Calculations on In substituting for Sn in SnGe2Te3 (Cm) (1 in 4) with r2SCAN yield a lattice constant a of 7.838 Å, a lattice constant b of 4.241 Å, a lattice constant c of 10.59 Å, a mean distance from the doped site to its 6 nearest neighbours of 3.165 Å and a change in volume per atom of -1.142 %.
Calculations on GeP (C2/m) with PBE+D3(BJ) yield a lattice constant a of 14.46 Å, a lattice constant b of 3.678 Å, a lattice constant c of 8.972 Å, a density of 4.364 g/cm³, a mean distance to the nearest neighbour of 2.363 Å and a β of the conventional cell of 97.42 °. In experiments on it, a = 15.195, b = 3.634, c = 9.194 Å (single crystal, single-crystal X-ray diffraction, on the paper's own axes). In experiments on GeP (tetragonal high-pressure phase (distorted NaCl), quenched, I4mm), the density is 4.9 g/cm³ (X-ray density).
With r2SCAN, we obtain for P on the Si site (site 6 of 7) in Ge3Si7Sn2 (P3m1) (14.3% P-doped) a lattice constant a of 4.042 Å, a lattice constant c of 19.34 Å, a mean distance from the doped site to its 4 nearest neighbours of 2.420 Å and a change in volume per atom of -0.517 %.
With PBEsol, we obtain for Ta on the W site in δ-CW (on 1 of 18 sublattice sites) a lattice constant a of 2.904 Å, a lattice constant c of 2.832 Å, a mean distance from the doped site to its 6 nearest neighbours of 2.223 Å and a change in volume per atom of 0.521 %.
With LDA, we obtain for AsB6N3P2 (P31m) a lattice constant a of 4.999 Å, a lattice constant c of 4.873 Å, a density of 3.838 g/cm³, a mean distance to the nearest neighbour of 1.686 Å and a shortest distance between two atoms of 1.573 Å.
With PBE+D3(BJ), we obtain for Sb on the Mo site in MoS4W (P-6m2) ((0001)-oriented, in-plane biaxial strain of +2%, 1 of 4 sites doped) a lattice constant a of 3.213 Å, a lattice constant c of 11.98 Å, a mean distance from the doped site to its 6 nearest neighbours of 2.524 Å and a change in volume per atom of -0.322 %.
Calculations on Br3ClNa4 (P4/mmm) (biaxially strained by +1% in the (001) plane) with PBEsol yield a lattice constant a of 5.902 Å and a lattice constant c of 5.830 Å.
Calculations on Chevrel-phase LaMo6S8 with PBE yield a lattice constant a of 9.195 Å and a lattice constant c of 11.57 Å. Measurements on it find a = 9.12, c = 11.48 Å (rhombohedral, hexagonal axes).
Calculations on As on the Sn site in Si7Sn (P3m1) (on 1 of 4 sublattice sites) with PBEsol yield a lattice constant a of 3.903 Å, a lattice constant c of 12.89 Å, a mean distance from the doped site to its 4 nearest neighbours of 2.430 Å and a change in volume per atom of -1.413 %.
With PBE, we obtain for AsFeMn (P-62m) a lattice constant a of 6.386 Å, a lattice constant c of 3.342 Å, a density of 7.840 g/cm³, a mean distance to the nearest neighbour of 2.432 Å and a mean distance from Fe to its 4 nearest neighbours of 2.376 Å. Measurements on it find a = 6.263, c = 3.544 Å (diffraction).
Calculations on CaNPZr (R3m) with PBE yield a lattice constant a of 3.532 Å, a lattice constant c of 18.84 Å, a density of 4.314 g/cm³, a mean distance to the nearest neighbour of 2.466 Å and a shortest distance between two atoms of 2.311 Å.
Calculations on Se6Sn2Ti (R-3) with PBE+D3(BJ) yield a lattice constant a of 6.586 Å, a lattice constant c of 17.24 Å, a density of 5.841 g/cm³, a mean distance to the nearest neighbour of 2.617 Å and a mean spacing of the layers of 5.745 Å.
With PBE+D3(BJ), we obtain for Bi on the Se site (next to 3 In) in GaInSeTe (P3m1) (on 1 of 8 sublattice sites) a lattice constant a of 4.067 Å, a lattice constant c of 16.91 Å, a mean distance from the doped site to its 3 nearest neighbours of 2.878 Å and a change in volume per atom of 0.959 %.
Calculations on HfO8Ti2Zr (P2) with r2SCAN yield a lattice constant a of 4.779 Å, a lattice constant b of 5.636 Å and a lattice constant c of 5.037 Å.
With r2SCAN, we obtain for Ga on the Si site (next to 4 C) in CGeSi2 (P3m1) (6.25% Ga-doped) a lattice constant a of 3.458 Å, a lattice constant c of 11.81 Å, a mean distance from the doped site to its 4 nearest neighbours of 2.152 Å and a change in volume per atom of 0.258 %.
With PBE, we obtain for Sn substituting for Al (site 2 of 3) in GaAl3B2P6 (Cm) (1 in 9) a lattice constant a of 13.71 Å, a lattice constant b of 3.657 Å, a lattice constant c of 8.775 Å, a mean distance from the doped site to its 4 nearest neighbours of 2.482 Å and a change in volume per atom of 1.325 %.